According to DD-r2SCANH with spin-orbit coupling, Bi1 P2 S7 Tl2 (C2/c, monoclinic) (on the r2SCAN+rVV10 structure) has a theoretical E_g^dir of 2.67 eV.
At the optB88-vdW level, Cu3SbSe4 (I-42m) shows a formation enthalpy of -0.17 eV per atom. In the lab, it shows a formation enthalpy of -178.6 kJ/mol, or -0.2314 eV/atom (298 K, EMF).
According to r2SCAN0, zinc-blende indium phosphide (F-43m, cubic) has a static dielectric constant κ of 11.3. As measured, it has a static permittivity of 12.5 (300 K, semi-insulating, microwave transmission interference).
At the PBE level, alpha-GeTe (R3m) shows a volume of 28.2 Å^3/atom. In experiments on GeTe (Fm-3m), the volume is 26.81 Å³/atom (diffraction).
According to revPBE+D3, L21 Ru2MnGe (remark: in its own antiferromagnetic order) has a magnetic moment of 0.00 μB/atom.
At the r2SCAN+D4 level, zinc-blende gallium nitride (F-43m, cubic) shows a formation enthalpy of -0.71 eV per atom. Measurements on GaN (P63mc) find a formation enthalpy of -37.7 kcal/mol (standard heat of formation extracted from N2 equilibrium pressure curve, equilibrium N2 pressure).
According to B3LYP, Reuss's bound, as under hydrostatic pressure, Cu1 Mn1 O2 (C2/m, monoclinic) has a bulk elastic modulus of 84 GPa. When it is measured, the bulk modulus is 116 GPa (monoclinic distorted delafossite, powder, synchrotron XRD in diamond anvil cell).
At the RPBE level, rock-salt MgS (Fm-3m) shows a shear modulus (isotropic average) of 48.6 GPa, a polycrystalline Young's modulus E of 118 GPa, an isotropic Poisson ratio ν of 0.216, a C11 of 127 GPa, a C12 of 40.5 GPa and a C13 of 40.5 GPa.
According to BLYP, half-Heusler TiPtSn has an a-axis length of 6.323 Å. Experimentally, it has a = 6.16 Å (diffraction).
At the AM05 level, rock-salt EuSe (Fm-3m) (remark: without LO-TO splitting) shows a highest Γ-point phonon frequency of 147 1/cm. Experiment gives it a zone-centre TO phonon of 130 cm⁻¹ (cubic, 4.2 K, Raman scattering).
According to PET-OMATPES (a learned potential that was trained on r2SCAN), at its own relaxed structure and not DFT's, yttrium tetraboride (YB4) (P4/mbm, tetragonal) has a formation enthalpy of -0.67 eV per atom. Experimentally, YB4 (P4/mbm) has a formation enthalpy of -261.7 kJ/mol (UB4 type, 298 K, reaction calorimetry with Pt).
According to r2SCAN+D3, Cd1 Cs1 Se3 Sm1 (Cmcm, orthorhombic) has an a-axis length of 4.308 Å, a b-axis length of 15.849 Å and a c-axis lattice parameter of 11.235 Å. Measurements on Cd1 Cs1 Se3 Sm1 (Cmcm) find a = 4.3, b = 15.779, c = 11.201 Å (153 K, diffraction, on the paper's own axes).